crystal, space group, experiment, method, atomic volume [Å³ per atom]
27R-SiC, "R3m, no. 160", "volume 10.34 Å³/atom (27-layer polytype, diffraction)", PET-MAD-S 1.6 (machine-learned potential), 10
Co2NiSn6, P-3m1, -, DFT (PBE), 20
Cr2O3, "R-3c, no. 167", volume 9.64 Å³/atom (diffraction), rigid-ion Morse (force field), 10
Cd3ZnS3Se, Imm2, -, Stillinger-Weber (force field), 24